Compound; Symmetry; Case; experiment; Theory; Remark; Result
VS₃; P-1, #2; strained +1.5% in shear between [100] and [010]; -; HSE06+D3(BJ); -; "largest spin moment on one atom 1.179 μB; energy relative to the unstrained cell 0.452 meV/atom; shear stress 0.567 GPa"
Ba₂RuFeO₆; Fm-3m, #225; -; -; HSE06 hybrid DFT; -; largest spin moment on one atom 4.167 μB
VSn₂O₆; P4₂/mnm, #136; using the MoSn₂O₆ cell parameters; -; LAK; -; largest spin moment on one atom 1.024 μB
LuV₂O₆; C2/m, #12; -; -; HSE06 hybrid DFT; -; largest spin moment on one atom 0.545 μB
SrMnBi₂; I-4m2, #119; at 6 GPa; SrMnBi2 (I4/mmm) at ambient pressure: ordered moment = 3.75 μB (single crystal, for Mn, 10 K, single-crystal neutron diffraction); rVV10; -; largest spin moment on one atom 3.433 μB
Y₃MoSe₆; R-3, #148; -; -; DFT (PBEsol); doubtful; largest spin moment on one atom 1.869 μB
Ba₂MnS₃; Pnma, #62; -; ordered moment = 3.38 μB (orthorhombic Pnma, single crystal, for Mn, 4 K, single-crystal neutron diffraction); vdW-DF2; not the ground state; largest spin moment on one atom 4.093 μB
U₃ReO₁₂; Im-3m, #229; +2.25% (110) biaxial strain; -; r2SCAN meta-GGA; doubtful: the cells may be in different spin or electronic states, so their differences needn't come from the stated change; "largest spin moment on one atom 0.885 μB; energy relative to the unstrained cell -0.439 meV/atom"
CrSn2O6; P42/mnm; -0.8% uniaxial strain along [110]; -; v2-sregTM; -; "largest spin moment on one atom 1.944 μB; median energy of the optical transitions 4.856 eV"
KIrF₆; R-3m, #166; -; -; HSE06 hybrid DFT; -; "largest spin moment on one atom 1.392 μB; median energy of the optical transitions 9.630 eV"
ScV₂O₆; C2/m, #12; -; -; DFT (PBEsol); -; largest spin moment on one atom 0.485 μB
LiLu2RuO6; C2/m; -; -; DFT (PBEsol); -; largest spin moment on one atom 1.922 μB
VO₂; Pa-3, #205; using the SnO₂ cell parameters; -; HSE06 hybrid DFT; -; largest spin moment on one atom 1.178 μB
LaFeO₃; R-3c, #167; up-up-down-down antiferromagnetic order; LaFeO3 (Pnma): ordered moment = 4.4 μB (for Fe, at 110 K, by neutron diffraction, on a polycrystal); HSE06 hybrid DFT; -; largest spin moment on one atom 4.141 μB
GdAg₃Cl₆; R-3, #148; -; -; PBE+U; -; largest spin moment on one atom 6.850 μB
RbCrSe₂; R-3m, #166; parallel (FM) spin order; -; r2SCAN meta-GGA; -; largest spin moment on one atom 2.960 μB
CrPt₂In; P4/mmm, #123; -2.4% (001) biaxial strain; -; WC; -; largest spin moment on one atom 3.679 μB
BaLa₂MnS₅; I4/mcm, #140; FM spin arrangement; BaLa2MnS5 (I4/mcm): ordered moment = 4.21 μB (for Mn, 7 K, powder neutron diffraction); HSE06 hybrid DFT; -; largest spin moment on one atom 4.335 μB
CuTaVO₆; P1, #1; -; -; TASK; not the ground state; largest spin moment on one atom 0.663 μB
CsKUBr₆; F-43m, #216; -; -; HSE03; -; largest spin moment on one atom 1.946 μB
NaCa₂Fe₂N₃; Cc, #9; -; -; DFT (PBEsol); -; largest spin moment on one atom 1.839 μB
Nd2ScNO3; I4mm; -; -; DFT (PBEsol); -; largest spin moment on one atom 2.878 μB
BaSrScFeO₆; F-43m, #216; using the BaSrLaFeO₆ cell parameters; -; TM; -; largest spin moment on one atom 2.426 μB
Y₆FeO₁₂; R-3, #148; -; -; DFT (PBEsol); doubtful: two programs disagree under PBEsol; largest spin moment on one atom 2.425 μB